Calculated properties

Calculations on CoCu3Al6 in P3m1, trigonal (-1.5% uniaxial strain along [1-100]) with r2SCAN yield a volume of 14.0 Å³ per atom.
With rVV10, we obtain for VSn2PtSe8 in P3m1, trigonal (+0.8% uniaxial strain along [0001]) a volume of 24.4 Å³ per atom.
With r2SCAN+D3(BJ), we obtain for PbH4 in I-43m, cubic (remark: doubtful: two programs disagree under rev-vdW-DF2) a volume of 17.1 Å³ per atom.
With Stillinger-Weber (force field), we obtain for Hg6SSe2Te3 in Pmm2, orthorhombic a volume of 30.2 Å³ per atom.
With r2SCAN, we obtain for Pb4PSbBr2 in P2/m, monoclinic a volume of 31.9 Å³ per atom.
Calculations on Ba2SrO3 in C2/m, monoclinic (C2/m order) with HSE06 yield a volume of 19.8 Å³ per atom.
With r2SCAN+D3(BJ), we obtain for C4Cl3CoO4Sn in R3, rhombohedral a volume of 19.8 Å³ per atom.
Calculations on Ba4AgAuO6 in Cmcm (at 10 GPa) with PBEsol yield a volume of 16.0 Å³ per atom. Measurements on Ba4AgAuO6 (Cmcm) at ambient pressure find a volume of 18.22 Å³/atom (diffraction).
Calculations on Fe3CoPd2Ni6 in P4mm (+0.5% biaxial strain in the (110) plane) with PET-OMat-S (machine-learned potential) yield a volume of 12.0 Å³ per atom.
Calculations on PbSiCl6 in Fm-3m with LDA yield a volume of 31.3 Å³ per atom.
With BEEF-vdW, we obtain for WReS2Te2 in Cm, monoclinic (at 2 GPa) a volume of 21.6 Å³ per atom.
Calculations on beta1-potassium hexafluorouranate(IV) with HISS yield a volume of 15.5 Å³ per atom. As measured, K2UF6 (P-62m) has a volume of 15.49 Å³/atom (diffraction).
With PBEsol, we obtain for TiAgCu2 in Pmm2, orthorhombic a volume of 13.9 Å³ per atom.
With PBEsol, we obtain for SnSi2 in I4/mmm a volume of 18.8 Å³ per atom.
Calculations on CaBi2TiO6 in P-6m2, hexagonal with PBEsol yield a volume of 14.9 Å³ per atom.
With PBEsol, we obtain for ordered In0.4Al0.6P in R3m, rhombohedral (+1.5% biaxial strain in the (10-10) plane) a volume of 22.8 Å³ per atom.
With LDA, we obtain for Cr4AgHgSe8 in F-43m, cubic a volume of 20.6 Å³ per atom.
Calculations on C6H5I2N in P2_12_12_1, orthorhombic with CHGNet 0.3.0+D3(BJ) (machine-learned potential) yield a volume of 14.2 Å³ per atom. Experimentally, C6H5I2N (P212121) has a volume of 14.58 Å³/atom (200 K, diffraction).
Calculations on Zn3SiGe2C3S3 in P31m, trigonal (P31m order with 33% unlike pairs) with PBEsol yield a volume of 14.6 Å³ per atom.
Calculations on Sr4Ni3P in Pmm2, orthorhombic with PBEsol yield a volume of 24.8 Å³ per atom.
With SevenNet-0 (machine-learned potential), we obtain for Ti2RuAl2 in R3m, rhombohedral a volume of 15.9 Å³ per atom.
Calculations on BeMg3S4 in P-43m, cubic with LDA yield a volume of 19.6 Å³ per atom.
With HSE06, we obtain for Ag2CdGeS4 in I-42m, tetragonal a volume of 23.2 Å³ per atom.
With HSE06, we obtain for Mg2V3O8 in C2/m, monoclinic (+3% biaxial strain in the (001) plane) a volume of 10.6 Å³ per atom.